- KTaF6 (P42/mcm): r2SCAN+rVV10 ρ_calc 4.28 g/cc, energy above the convex hull of competing phases -31 meV atom⁻¹, cohesive energy of the solid 5.35 eV atom⁻¹
- LiCu2B (#63): r2SCAN+rVV10 ρ_calc 5.98 g/cc, cohesive energy of the solid 3.97 eV atom⁻¹, electronic density of states at the Fermi level N(E_F) 0.24 per eV per atom
- YInP2Se6 (P21): DFT-r2SCAN V/N 26.5 A^3/atom
- full-Heusler Co2FeAl: DFT-r2SCAN maximum local magnetic moment 2.93 μ_B, saturation magnetization 1.29 T, absolute DOS spin polarization at E_F 64 % [measured: saturation magnetisation 1.23 T (bulk); CoFe0.5Al0.5 (Pm-3m): ordered moment 2.68 μB (film, 10 nm, for Fe, 300 K, XMCD sum rules)]
- Li2CaCu2As2 (#166): DFT-PBEsol formation energy from the elements -0.66 eV atom⁻¹
- RbPt3Bi2 (I4/mmm), element: Pt: r2SCAN, with a core hole average Pt 4f7/2 binding energy (core-hole method) 71.01 eV, maximum Pt 4f7/2 BE difference between sites 0.69 eV
- K2ThO3 (C2/m): DFT-r2SCAN ρ_calc 5.33 g/cc, energy above the convex hull of competing phases -85 meV atom⁻¹, cohesive energy of the solid 5.51 eV atom⁻¹ [measured: K2ThO3 (monoclinic, Li2TiO3 type, C2/c): density 5.4 g/cm³ (experimental density)]
- Mg4HfAl3B4 (#156): DFT-r2SCAN formation energy from the elements -0.25 eV atom⁻¹
- Y2PdAu (#225): DFT-PBE formation energy from the elements -0.87 eV atom⁻¹
- NaBr3 (sodium tribromide) (#166): DFT-r2SCAN r2SCAN high-frequency relative permittivity 3.67
- Hg2CdP2 (#24): DFT-HSE06 V/N 63.8 A^3/atom
- LuAuSi (#187): HSE06, intrinsic part, bands filled at 300 K spin Hall conductivity (HSE06) 39 ħ/e S/cm, HSE06 intrinsic SHC for a spin current polarized along its flow direction 22 ħ/e S/cm
- CaMg2Sb2 (#164): PET-OMAD, Reuss's bound at 300 K (on a structure that the potential relaxed and DFT didn't) MLFF Reuss bound on the bulk modulus at T = 300 K 37 GPa
- PdSeIBr (P-1): DFT-HSE06 theoretical smallest direct band-gap energy E_g,dir 1.53 eV
- Mo2N (dimolybdenum nitride) (#58): DFT-PBEsol magnetic moment 0.00 Bohr magnetons per atom
- LiZn4N3 (#156): DFT-HSE06 theoretical VBM–CBM gap 0.72 eV